According to HSE06+D3, ytterbium aluminum garnet (space group Ia$\bar{3}$d) (remark: the magnetic order is undecided) has a maximum local magnetic moment of 0.98 μB, a μ$_{0M}$ of 0.00 T and a magnetic energy difference ΔE = E$_{other}$ − E$_{FM}$ (lowest-energy other order) of 0.0 meV per magnetic atom.
According to r2SCAN+rVV10, Nb$_{2}$MoO$_{6}$ (niobium molybdenum oxide) (space group P4$_{2}$/mnm) has a maximum local magnetic moment of 1.03 μB, a μ$_{0M}$ of 0.00 T and a magnetic energy difference ΔE = E$_{other}$ − E$_{FM}$ (lowest-energy other order) of -71 meV per magnetic atom.
According to DFT-r2SCAN, Ca8C (space group Fm-3m) has a maximum local magnetic moment of 0.09 μB, a μ$_{0M}$ of 0.05 T and an abs(P(E$_{F}$)) of 9 %.
According to DFT-r2SCAN, the Mn-Ni-In-Al compound Mn$_{3}$Ni$_{9}$In$_{3}$Al (space group Pm$\bar{3}$m) has a maximum local magnetic moment of 3.74 μB, a μ$_{0M}$ of 0.87 T and an abs(P(E$_{F}$)) of 49 %.
At the r2SCAN+U level, Cr4 Ge1 O32 P8 Sn3 (space group Cm) shows a maximum local magnetic moment of 3.10 μB, a μ$_{0M}$ of 0.00 T and a magnetic energy difference ΔE = E$_{other}$ − E$_{FM}$ (lowest-energy other order) of -2 meV per magnetic atom.
At the DFT-r2SCAN level, Mg15MoSi16O48 (space group Cm) (remark: the magnetic order is undecided) shows a maximum local magnetic moment of 1.09 μB, a μ$_{0M}$ of 0.04 T and a magnetic energy difference ΔE = E$_{other}$ − E$_{FM}$ (lowest-energy other order) of 0.0 meV per magnetic atom.
According to DFT-r2SCAN, RuIn8Sc7F48 (space group R-3, #148) (remark: the magnetic order is undecided) has a maximum local magnetic moment of 0.66 μB, a μ$_{0M}$ of 0.01 T and a magnetic energy difference ΔE = E$_{other}$ − E$_{FM}$ (lowest-energy other order) of 0.0 meV per magnetic atom.
At the r2SCAN+U level, heterosite iron phosphate shows a maximum local magnetic moment of 3.97 μB, a μ$_{0M}$ of 0.00 T and a magnetic energy difference ΔE = E$_{other}$ − E$_{FM}$ (lowest-energy other order) of -56 meV per magnetic atom. As measured, it has an ordered moment of 4.15 μB (for Fe, at 2 K, by neutron diffraction, on a powder).
At the DFT-r2SCAN level, the Mg-Ti-Ni compound MgTi$_{3}$Ni$_{4}$ (space group R$\bar{3}$m) (remark: the magnetic order is undecided) shows a maximum local magnetic moment of 0.20 μB, a μ$_{0M}$ of 0.00 T, an abs(P(E$_{F}$)) of 0.00 % and a magnetic energy difference ΔE = E$_{other}$ − E$_{FM}$ (lowest-energy other order) of -1 meV per magnetic atom.
According to DFT-r2SCAN, YCo3Ga2 (space group P6/mmm) has a maximum local magnetic moment of 1.87 μB, a μ$_{0M}$ of 0.00 T, an abs(P(E$_{F}$)) of 0.00 % and a magnetic energy difference ΔE = E$_{other}$ − E$_{FM}$ (lowest-energy other order) of -12 meV per magnetic atom.
At the DFT-r2SCAN level, Sr$_{2}$RuNbO$_{6}$ (strontium ruthenium niobium oxide) (space group I4/m) shows a maximum local magnetic moment of 0.63 μB, a μ$_{0M}$ of 0.09 T, an abs(P(E$_{F}$)) of 100 % and a magnetic energy difference ΔE = E$_{other}$ − E$_{FM}$ (lowest-energy other order) of 39 meV per magnetic atom.
At the DFT-r2SCAN level, GdAgSe2 (space group R-3m) shows a maximum local magnetic moment of 6.98 μB, a μ$_{0M}$ of 0.00 T and a magnetic energy difference ΔE = E$_{other}$ − E$_{FM}$ (lowest-energy other order) of -3 meV per magnetic atom.
At the DFT-r2SCAN level, Gd$_{3}$Ni$_{6}$Si$_{2}$ (gadolinium nickel silicide) (space group Im$\bar{3}$m) shows a maximum local magnetic moment of 7.06 μB, a μ$_{0M}$ of 0.00 T, an abs(P(E$_{F}$)) of 0.00 % and a magnetic energy difference ΔE = E$_{other}$ − E$_{FM}$ (lowest-energy other order) of -11 meV per magnetic atom.
At the DFT-r2SCAN level, Co3NaO6 (space group C2/m, #12) shows a maximum local magnetic moment of 0.90 μB, a μ$_{0M}$ of 0.00 T and a magnetic energy difference ΔE = E$_{other}$ − E$_{FM}$ (lowest-energy other order) of -15 meV per magnetic atom.
According to DFT-r2SCAN, Cs3 O4 (space group Fdd2) (remark: the magnetic order is undecided) has a maximum local magnetic moment of 0.18 μB, a μ$_{0M}$ of 0.07 T, an abs(P(E$_{F}$)) of 100 % and a magnetic energy difference ΔE = E$_{other}$ − E$_{FM}$ (lowest-energy other order) of 0.0 meV per magnetic atom.
According to r2SCAN+U, Bi$_{2}$MnScO$_{6}$ (bismuth manganese scandium oxide) (space group C2/c) (remark: the magnetic order is undecided) has a maximum local magnetic moment of 3.34 μB, a μ$_{0M}$ of 0.00 T and a magnetic energy difference ΔE = E$_{other}$ − E$_{FM}$ (lowest-energy other order) of 0.0 meV per magnetic atom.
At the DFT-r2SCAN level, SrCo$_{2}$As$_{2}$ (strontium cobalt arsenide) (space group I4/mmm) shows a maximum local magnetic moment of 1.07 μB, a μ$_{0M}$ of 0.00 T, an abs(P(E$_{F}$)) of 0.00 % and a magnetic energy difference ΔE = E$_{other}$ − E$_{FM}$ (lowest-energy other order) of -5 meV per magnetic atom.
According to r2SCANh, Na15Ba12RhAs16 (space group Cm) (remark: the magnetic order is undecided) has a maximum local magnetic moment of 0.94 μB and a μ$_{0M}$ of 0.02 T.
According to DFT-r2SCAN, Cu8Ga7RuO16 (space group P1) (remark: the magnetic order is undecided) has a maximum local magnetic moment of 0.49 μB, a μ$_{0M}$ of 0.03 T and a magnetic energy difference ΔE = E$_{other}$ − E$_{FM}$ (lowest-energy other order) of 1 meV per magnetic atom.
At the r2SCAN+rVV10 level, face-centered cubic nickel shows a maximum local magnetic moment of 0.81 μB, a μ$_{0M}$ of 0.84 T, an abs(P(E$_{F}$)) of 76 % and a magnetic energy difference ΔE = E$_{other}$ − E$_{FM}$ (lowest-energy other order) of 92 meV per magnetic atom. Measurements on it find an ordered moment of 0.62 μB (for Ni, neutron scattering) and a saturation magnetisation of 0.609 T (300 K).
At the DFT-r2SCAN level, the Mn-Ni compound MnNi$_{5}$ (space group Cmmm) shows a maximum local magnetic moment of 3.53 μB, a μ$_{0M}$ of 1.24 T, an abs(P(E$_{F}$)) of 50 % and a magnetic energy difference ΔE = E$_{other}$ − E$_{FM}$ (lowest-energy other order) of 54 meV per magnetic atom.
According to DFT-r2SCAN, NiRhAl (space group P-3m1) has a maximum local magnetic moment of 0.81 μB, a μ$_{0M}$ of 0.00 T, an abs(P(E$_{F}$)) of 0.00 % and a magnetic energy difference ΔE = E$_{other}$ − E$_{FM}$ (lowest-energy other order) of -28 meV per magnetic atom.
At the DFT-r2SCAN level, Bi$_{7}$MnV$_{8}$O$_{32}$ (bismuth manganese vanadium oxide) (space group P1) (remark: the magnetic order is undecided) shows a maximum local magnetic moment of 3.19 μB, a μ$_{0M}$ of 0.07 T and a magnetic energy difference ΔE = E$_{other}$ − E$_{FM}$ (lowest-energy other order) of 0.0 meV per magnetic atom.
At the DFT-HSE06 level, Ni2V4O9 (space group P-1) (remark: the magnetic order is undecided) shows a maximum local magnetic moment of 1.68 μB, a μ$_{0M}$ of 0.16 T and a magnetic energy difference ΔE = E$_{other}$ − E$_{FM}$ (lowest-energy other order) of -21 meV per magnetic atom.